Calculated properties

ZrCu2Al in P63/mmc by r2SCAN+SOC -> ΔEf -0.40 eV atom⁻¹
hcp Ir in P63/mmc, +3.6% biaxial strain in the (11-20) plane by HSE06 -> minimum optical phonon frequency ω_min at the Γ point (imaginary modes negative) 98.40 1/cm
tetragonal ScGa2Al3 in P-4m2 by SevenNet-0 (machine-learned potential) -> ΔEf -0.25 eV atom⁻¹
trigonal RbZnSbI6 in P312 by PBEsol -> cell volume per atom 43.9 A^3/atom
tetragonal MgInAlTe4 in I-4 by mTASK -> computed direct gap Eg,dir 2.858 eV
KMgAgTe2 in I-4m2 by PBEsol -> direction-averaged hole mass mh (harmonic mean) 0.744 mₑ, Voigt–Reuss–Hill shear modulus 8.67 GPa, aggregate Young's modulus Y (VRH) 23.22 GPa, second-order elastic constant C11 54.54 GPa, second-order elastic constant C12 8.84 GPa
ThSi2-type YSi2 in I41/amd by r2SCAN-L -> average DOS within approximately ±0.2 eV of the Fermi level 0.412 states/eV per atom
tetragonal NbPd in P4/mmm by LDA (remark: without LO-TO splitting) -> highest phonon wavenumber at q = 0 (without LO–TO splitting) 210 1/cm
MgCdGa4O8 in F-43m by PBEsol -> ΔEf -1.95 eV atom⁻¹
orthorhombic NiRu3Co4 in C222 by optPBE-vdW -> net magnetization 0.56 Bohr magnetons per atom
monoclinic BaW2O6 in C2/m by PET-MAD-S 1.6 (machine-learned potential) -> minimum optical phonon frequency ω_min at the Γ point (imaginary modes negative) 83.61 1/cm
orthorhombic silicon carbide in Ama2 by rev-vdW-DF2 -> average DOS within approximately ±0.4 eV of the Fermi level 0.158 states/eV per atom
Rb2CdZn2O4 in C2/m by mTASK -> computed electronic band gap 2.78 eV
tetragonal iron digermanide in I4/mcm, ε = -2.4% along [001], all other strain components zero by PBEsol+SOC -> average DOS within approximately ±0.2 eV of the Fermi level 0.466 states/eV per atom, maximum local spin moment 1.302 μB, magnitude of the largest atomic orbital magnetic moment 0.021 μB; vs experiment: unstrained FeGe2 (I4/mcm): ordered moment 1 μB (for Fe, 4.2 K, approximate)
tetragonal Sr5Mg in P4/mmm by PET-OMat-S (machine-learned potential) -> ΔEf -0.01 eV atom⁻¹
monoclinic Ag3As11 in Cm, +2% equibiaxial strain in (001) by DSH -> computed electronic band gap 0.95 eV
tetragonal Ti2MoRu in P4/mmm by PBEsol -> second-order elastic constant C13 134.3 GPa, second-order elastic constant C33 343.1 GPa, second-order elastic constant C44 75.21 GPa, isotropic Poisson ratio (VRH) 0.326, polycrystalline longitudinal sound velocity 6.204 km/s, shear sound speed (polycrystalline) 3.153 km/s
TaNiCuAl in F-43m by PBEsol+DMFT -> largest paramagnetic-state d-shell local moment at long times 0.036 μB, instantaneous d-shell moment (maximum over sites) 1.017 μB, quasiparticle mass renormalisation 1.092
monoclinic lanthanum scandate in P21/m by HSE12s -> computed direct gap Eg,dir 5.595 eV; vs experiment: LaScO3 (Pnma): band gap 6.0 eV (onset of optical conductivity)
rhombohedral MgGa2SnO6 in R3 by r2SCAN -> direction-averaged hole mass mh (harmonic mean) 1.665 mₑ
cubic AgTeF6 in Fm-3m, +1.6% equibiaxial strain in (111) by HISS -> minimum optical phonon frequency ω_min at the Γ point (imaginary modes negative) 35.62 1/cm
GaAl2N2P in Cm by r2SCAN -> cell volume per atom 13.4 A^3/atom
trigonal HfPt3S8 in P-3m1, +1.5% equibiaxial strain in (0001) by MACE-MPA-0+D3(BJ) (machine-learned potential) (remark: without LO-TO splitting) -> highest phonon wavenumber at q = 0 (without LO–TO splitting) 327 1/cm
monoclinic Ti2TaSi3 in P2/m by r2SCAN -> cell volume per atom 14.7 A^3/atom